Computed values

compound & space group & case & theory & remark & result & lab value \\
\hline
HfSnSe$_{2}$S$_{2}$ & - & two-dimensional crystal, -1.6% uniaxial strain in its plane, at right angles to a shortest lattice vector & DFT (PBE) & - & strain energy 1.777 meV atom⁻¹; 2D uniaxial stress σ (positive in tension) -0.851 N/m & - \\
Sc$_{2}$InGaO$_{6}$ & P$\bar{6}$m2 & - & MACE-MPA-0 (machine-learned potential) & - & formation energy -2.69 eV per atom & - \\
GaB2N3 & Fmm2 & - & HSE06@PBE & - & computed band gap E$_{g}$ 4.09 eV & - \\
Zr$_{3}$Si$_{5}$C$_{8}$ & P3m1 & +2% uniaxial strain along [0001], other dimensions held & RPBE & - & harmonic average of the effective mass of holes over crystal directions 0.381 m_0 & - \\
GeSi$_{2}$N$_{4}$ & Pm & +2.25% shear strain between [001] and [010] & HSE06@PBE & - & computed band gap E$_{g}$ 5.19 eV & - \\
PtCu & P3m1 & +0.75% biaxial strain in the (0001) plane & DFT-LDA & - & electronic DOS in a window of about ±0.2 eV centered on the Fermi energy 0.553 states/eV per atom; strain energy 2.022 meV atom⁻¹; average in-plane normal stress (+ tensile, − compressive) 3.259 GPa & - \\
Rb2Mg8YLuSb8 & C2/m & +2% biaxial strain in the (001) plane & PET-OMAD-S (machine-learned potential) & - & cell volume per atom 29.6 Å^3/atom & - \\
Cd$_{7}$Sn & P4/mmm & +4.5% shear strain between [001] and [100] & r2SCAN meta-GGA & - & electronic DOS in a window of about ±0.2 eV centered on the Fermi energy 0.341 states/eV per atom; shear stress -0.503 GPa & - \\
Al$_{5}$P$_{2}$As$_{3}$ & R3m & - & GFN1-xTB (tight binding) & - & minimum optical phonon frequency ω$_{min}$ at the Γ point (imaginary modes negative) 41.06 1/cm & - \\
CdMnCl4 & - & sheet, +1.2% biaxial strain in its plane & DFT (PBEsol) & - & average nearest-neighbor distance ⟨d$_{NN}$⟩ 2.546 Å; geometric thickness (center to center of the outermost atoms) 2.794 Å; shortest Mn–neighbor distance in the first coordination shell 2.526 Å; distance from Mn to its farthest first-shell neighbor 2.539 Å & - \\
In$_{8}$Te$_{3}$Se$_{3}$S$_{2}$ & P3m1 & - & PBE+D3(BJ) & - & formation energy -0.41 eV per atom & - \\
HfZrN$_{2}$ & C2/m & -3% uniaxial strain along [001] & PET-MAD-S 1.6 (machine-learned potential) & - & strain energy 14.65 meV atom⁻¹; tension-positive uniaxial stress -13.52 GPa & - \\
FePdB & Ima2 & - & MACE-MPA-0 (machine-learned potential) & - & minimum optical phonon frequency ω$_{min}$ at the Γ point (imaginary modes negative) -158.5 1/cm & - \\
MgCd$_{2}$CoO$_{4}$ & R3m & - & DFT (PBEsol) & not the ground state; doubtful & electronic DOS in a window of about ±0.2 eV centered on the Fermi energy 0.258 states/eV per atom; spin polarization P close to the Fermi level -86.59 % & - \\
K$_{2}$NaMn$_{2}$O$_{4}$ & Fddd & - & PBE+U & - & largest on-site spin moment 4.270 μ_B & - \\
nickel(II) chromite & Fd$\bar{3}$m & - & r2SCAN meta-GGA & - & cell volume per atom 10.2 Å^3/atom & volume 10.24 Å³/atom (302 K, diffraction) \\
MgB$_{2}$ZrO$_{6}$ & R$\bar{3}$ & - & DFT (PBEsol) & - & elastic modulus C$_{13}$ 85.01 GPa; elastic modulus C$_{33}$ 187.9 GPa; elastic modulus C$_{44}$ 67.41 GPa; Poisson's ratio (Voigt–Reuss–Hill average) 0.273; longitudinal sound speed in the polycrystalline material 7.944 km s⁻¹; aggregate shear-wave velocity V$_{S}$ 4.438 km s⁻¹ & - \\
zinc blende tin monocarbide & - & - & PET-OMat-S (machine-learned potential) & - & cell volume per atom 16.4 Å^3/atom & - \\
ScTlS$_{2}$ & P6$_{3}$/mmc & -1.2% biaxial strain in the (10-10) plane & PET-OMat-S (machine-learned potential) & - & cell volume per atom 23.2 Å^3/atom & - \\
In$_{2}$Ga$_{3}$PSb$_{4}$ & R3m & - & DFT (PBE) & - & cell parameter a 4.422 Å; lattice constant c 54.35 Å; mass density 5.178 g/cm3; average nearest-neighbor distance ⟨d$_{NN}$⟩ 2.645 Å; shortest P–neighbor distance in the first coordination shell 2.390 Å; distance from P to its farthest first-shell neighbor 2.630 Å & - \\
TiTaAl2 & Pmmm & at 3 GPa & DFT (PBEsol) & - & cell parameter a 2.795 Å; b-axis lattice constant 4.041 Å; lattice constant c 5.566 Å; mass density 7.469 g/cm3; average nearest-neighbor distance ⟨d$_{NN}$⟩ 2.770 Å & - \\
CsAs4F13 & I-4 & - & DFT (PBEsol) & - & lattice constant c 6.692 Å; mass density 3.681 g/cm3; average nearest-neighbor distance ⟨d$_{NN}$⟩ 1.876 Å & a = 9.568, c = 6.726 Å (200 K, diffraction) \\
BaBi$_{2}$V$_{2}$O$_{9}$ & Cmc2$_{1}$ & - & PBE+U & - & cell volume per atom 16.1 Å^3/atom & - \\
Zr2TiNiSi4 & Pm & -2% biaxial strain in the (010) plane & DFT (PBE) & - & electronic DOS in a window of about ±0.2 eV centered on the Fermi energy 0.526 states/eV per atom & - \\
Pb$_{3}$C$_{2}$Ge & P2$_{1}$ & - & revPBE+D3(BJ) & - & electronic DOS in a window of about ±0.4 eV centered on the Fermi energy 0.218 states/eV per atom & - \\
NbSSe & - & two-dimensional crystal, -1.5% biaxial strain in its plane & r2SCAN meta-GGA & - & electronic DOS in a window of about ±0.2 eV centered on the Fermi energy 0.848 states/eV per atom & - \\
NdYCr$_{6}$ & R3m & - & DFT (PBE) & - & formation energy 0.39 eV per atom & - \\
MoSiC$_{2}$ & P$\bar{4}$m2 & +3% biaxial strain in the (001) plane & r2SCAN meta-GGA & - & cell volume per atom 12.1 Å^3/atom & - \\
clinoenstatite (MgSiO3) & P21/c & +2.4% uniaxial strain along [100] & DFT (PBEsol) & - & strain energy 3.424 meV atom⁻¹; tension-positive uniaxial stress 4.432 GPa & - \\
hcp cobalt metal & - & - & WC & doubtful & average v$_{F}$ 3.476 10⁵ m/s & - \\
huntite-type DyFe₃B₄O₁₂ & R32 & - & PBE+U & - & cell parameter a 9.623 Å; lattice constant c 7.655 Å & a = 9.543, c = 7.559 Å (293 K, diffraction structure refinement in R32) \\
Ni$_{2}$CuAl$_{3}$ & Pm & -0.75% biaxial strain in the (100) plane & DFT (PBEsol) & - & cell parameter a 4.453 Å; b-axis lattice constant 2.769 Å; lattice constant c 6.105 Å; mass density 5.781 g/cm3; average nearest-neighbor distance ⟨d$_{NN}$⟩ 2.449 Å; shortest Cu–neighbor distance in the first coordination shell 2.482 Å & - \\